{"formula": "Cs2TlScF6", "sg": "R3, No. 146", "xc": "HSE", "calculated energy band gap [eV]": 6.7}
{"formula": "LiAlSi2O6", "sg": "I-4, No. 82", "xc": "HSE", "calculated energy band gap [eV]": 7.4}
{"formula": "beta-PbTeO3", "xc": "r²SCAN", "calculated energy band gap [eV]": 3.2}
{"formula": "Li2SrCaH6", "sg": "P4/mmm, No. 123", "xc": "HSE", "calculated energy band gap [eV]": 2.2}
{"formula": "Na6Li6Mg", "sg": "P6/mmm", "xc": "r²SCAN", "calculated energy band gap [eV]": 0.0}
{"formula": "W2OsB2", "sg": "P4/mnc, No. 128", "xc": "r²SCAN", "calculated energy band gap [eV]": 0.0}
{"formula": "Li6VCl8 Suzuki phase", "xc": "r²SCAN", "calculated energy band gap [eV]": 2.7}
{"formula": "V2Os3Be", "sg": "P-3m1, No. 164", "case": "without spin polarization", "xc": "r²SCAN", "calculated energy band gap [eV]": 0.0}
{"formula": "Ag3PS4", "sg": "I-43m, No. 217", "experiment": "Ag3PS4 (Pmn21): band gap 2.43 eV (powder, diffuse reflectance)", "xc": "DD-r2SCANH with spin-orbit coupling", "calculated energy band gap [eV]": 2.4}
{"formula": "ThFeCo3B", "sg": "P6/mmm, No. 191", "xc": "r²SCAN", "calculated energy band gap [eV]": 0.0}
{"formula": "Hf2TaVO6", "sg": "P-1, No. 2", "xc": "GGA-PBE", "calculated energy band gap [eV]": 0.3}
{"formula": "NaSn2As2", "sg": "R-3m", "experiment": "band gap 0 eV (metallic, no gap)", "xc": "r2SCAN+rVV10", "calculated energy band gap [eV]": 0.0}
{"formula": "Ba2Si5N8", "sg": "R3m, No. 160", "experiment": "Ba2Si5N8 (Pmn21): optical gap 4.0 eV (reflection spectrum)", "xc": "HSE", "calculated energy band gap [eV]": 3.5}
{"formula": "Li2HfWO6", "sg": "R3, No. 146", "xc": "HSE", "calculated energy band gap [eV]": 4.7}
{"formula": "orthorhombic Ca2Si", "sg": "Pnma", "experiment": "band gap 0.9 eV (298 K, from conductivity slope or optical absorption edge, not stated which)", "xc": "HSE", "calculated energy band gap [eV]": 0.7}
{"formula": "NaTlSn2", "sg": "P4/mmm, No. 123", "xc": "r²SCAN", "calculated energy band gap [eV]": 0.0}